DFT results

## Zn2SeTe (R3m)
PBE0@PBE results
computed smallest direct gap: 2.104 eV
lab value: ZnSe0.5Te0.5 (alloy, F-43m): band gap = 2.3 eV

## SnGeS3Se (P1), (001) plane strained biaxially by +3%
rSCAN results
energy relative to the unstrained cell: 1.657 meV/atom
mean in-plane stress, positive in tension: 0.352 GPa

## YAlN2 (P3m1)
DFT-PBEsol results
mean electron effective mass: 0.24 electron masses

## MgO (Fm-3m)
DFT-PBEsol results
computed band gap: 4.40 eV
lab value: band gap = 7.6 eV

## ScAlN2 (scandium aluminum nitride) (P-4m2)
GW (G₀W₀@PBE) results
computed band gap: 3.12 eV

## intermetallic Ta2NbAl9 (Fmmm)
DFT-PBE results
volume: 16.0 Å³ per atom

## W5Ge4Si6 (Cm)
MACE-MPA-0 (machine-learned potential) results
bulk modulus: 249 GPa

## PbSnO3 (lead tin oxide) (P4mm)
DFT (LDA) results
remark: doubtful
computed smallest direct gap: 2.469 eV
lab value: PbSnO3 (Fd-3m): band gap = 2.8 eV (powder, UV-vis diffuse reflectance)

## Mg6SSe4Te (P3m1)
PET-OMat-S (machine-learned potential) results
shear modulus (Hill average): 15.23 GPa
Young's modulus (Hill average): 40.88 GPa
elastic constant C11: 67.70 GPa
elastic constant C12: 32.49 GPa
elastic constant C13: 28.46 GPa
elastic constant C33: 74.52 GPa

## Ag2SeBr6 (Fm-3m)
DFT-PBE results
remark: doubtful
mean electronic relative permittivity: 6.449
long-wavelength refractive index (mean over directions): 2.539

## Se (P3121), uniaxially strained by +1.5% along [0001]
r2SCAN+D3(BJ) results
remark: doubtful: it relaxed to a cell whose proportions differ from the given one's by over 8%
hole mass (harmonic mean over directions): 0.378 m_e
energy relative to the unstrained cell: 1.168 meV/atom
uniaxial stress, positive in tension: 0.931 GPa
lab value: unstrained Se (trigonal, P3121): hole mass = 1.4 m_e (density-of-states)

## Ga3NO3 (R-3m)
PET-OMat-S+D3(BJ) (machine-learned potential) results
volume: 10.5 Å³ per atom